Simulation summary

1. NiSi₂ [Fm-3m], Bi-for-Si substitution (Bi_Si), 6.25% Bi-doped: LDA lattice constant a 5.463 Å, mean distance from the doped site to its 4 nearest neighbours 2.502 Å, change in volume per atom 5.828 %
2. HfO₈SiSn₂ [Cmm2], Ga-for-Sn substitution (Ga_Sn) (site 1 of 2), on 1 of 8 sublattice sites: PBEsol lattice constant a 6.531 Å, lattice constant b 6.552 Å, lattice constant c 6.156 Å, mean distance from the doped site to its 6 nearest neighbours 2.030 Å, change in volume per atom -0.914 %
3. GeSi [P3m1], S-for-Ge substitution (S_Ge) (site 3 of 6), on 1 of 18 sublattice sites: LDA lattice constant a 3.883 Å, lattice constant c 19.19 Å, mean distance from the doped site to its 4 nearest neighbours 2.406 Å, change in volume per atom -0.104 %
4. YAuGe [P63mc]: PBE lattice constant a 4.472 Å, lattice constant c 7.357 Å, density 9.346 g/cm³, mean distance to the nearest neighbour 2.764 Å, shortest distance between two atoms 2.648 Å [experimental value: a = 4.406, c = 7.301 Å (single crystal, 295 K, single-crystal X-ray diffraction)]
5. zinc-blende GaP [F-43m], Se substituting for P, 1 in 16: PBEsol lattice constant a 5.455 Å, mean distance from the doped site to its 4 nearest neighbours 2.522 Å, change in volume per atom 1.107 %
6. cotunnite (Cl₂Pb), Sn-for-Pb substitution (Sn_Pb), on 1 of 8 sublattice sites: PBEsol lattice constant a 7.554 Å, lattice constant b 4.467 Å, lattice constant c 9.071 Å, mean distance from the doped site to its 7 nearest neighbours 2.925 Å, change in volume per atom -0.151 %
7. O₄SiSn [Cmmm]: PBEsol lattice constant a 6.280 Å, lattice constant b 6.438 Å, lattice constant c 2.957 Å
8. AgHf₂ [I4/mmm], Sc-for-Hf substitution (Sc_Hf), 25% Sc-doped: r²SCAN lattice constant a 3.185 Å, lattice constant c 12.10 Å, mean distance from the doped site to its 12 nearest neighbours 3.083 Å, change in volume per atom 0.591 %